Computed values

We ran DFT-r2SCAN on the silver chromium zirconium selenide AgCrZrSe4 (Imma) and found that its net magnetization is 0.00 μB/atom.
We ran r²SCAN+U on the nickel chromium oxide NiCrO4 (Cmcm) and found that its net magnetization is 0.00 μB/atom.
We ran r²SCAN+U on orthoferrite YbFeO3 (Pnma) and found that its net magnetization is 0.00 μB/atom. Experiment gives it a saturation moment per atom of 0.009 μB (orthoferrite, in a saturating field, weak ferromagnetic moment of canted antiferromagnet).
When the potassium chromium oxide KCr3O8 (C2/m) is calculated with r²SCAN+U, the net magnetization is 0.00 μB/atom.
When Ag(BF4)F (C2/c) is calculated with DFT-r2SCAN, the net magnetization is 0.00 μB/atom.
We ran DFT-r2SCAN on the bismuth titanium ruthenium oxide BiTiRuO6 (P312) and found that its net magnetization is 0.00 μB/atom.
When monazite-type LaCrO4 is calculated with r²SCAN+U, the net magnetization is 0.17 μB/atom.
When La3Ni2O7 (Cmcm) is calculated with DFT-r2SCAN, the net magnetization is 0.00 μB/atom.
When YbBi2O4I (P4/mmm) is calculated with DFT-r2SCAN, the net magnetization is 0.00 μB/atom. In experiments on it, the saturation moment per atom is 0.225 μB (tetragonal P4/mmm, powder, in a saturating field, 0.4 K, isothermal magnetization up to 70 kOe).
We ran DFT-r2SCAN on Eu2H3Cl (P-3m1) and found that its net magnetization is 2.33 μB/atom.
When the potassium iron selenide KFe2Se3 (Cmcm) is calculated with DFT-r2SCAN, the net magnetization is 0.00 μB/atom.
When the barium ytterbium nickel oxide BaYb2NiO5 (Immm) is calculated with r²SCAN+U, the net magnetization is 0.00 μB/atom.
We ran DFT-r2SCAN on the silver aluminum chromium selenide AgAlCr4Se8 (F-43m) and found that its net magnetization is 0.86 μB/atom.
We ran r²SCAN+U on the vanadium oxide V3O7 (C2/c) and found that its net magnetization is 0.10 μB/atom.
When Mn3Si2Te6 (P-31c) is calculated with r²SCAN+rVV10, the net magnetization is 0.45 μB/atom.
When Co2B (I4/mcm) is calculated with DFT-r2SCAN, the net magnetization is 0.89 μB/atom. As measured, it has a saturation moment per atom of 0.507 μB (Al2Cu type, bulk magnetic measurements).
We ran r²SCAN+U on Ag2NiAlF7 weberite and found that its net magnetization is 0.00 μB/atom. In the lab, it shows a saturation moment per atom of 0.00755 μB (spontaneous moment, extrapolated to 0 K, magnetisation).
When La3Mn2Sb3O14 (R-3m) is calculated with r²SCAN+U, the net magnetization is 0.00 μB/atom.
We ran r²SCAN+U on Cs2V5O13 (I4mm) and found that its net magnetization is 0.00 μB/atom.
We ran r²SCAN+U on SrFe2O4 (P21/c) and found that its net magnetization is 0.00 μB/atom.
When SrMn3(P2O7)2 (P21/c) is calculated with r²SCAN+U, the net magnetization is 0.23 μB/atom.
We ran DFT-r2SCAN on the strontium scandium iridium oxide Sr2ScIrO6 (C2/m) and found that its net magnetization is 0.20 μB/atom.
We ran DFT-r2SCAN on the bismuth ruthenium oxide BiRuO4 (Cmcm) and found that its net magnetization is 0.00 μB/atom.
We ran r²SCAN+U on Mg3Cr2Si3O12 garnet and found that its net magnetization is 0.00 μB/atom.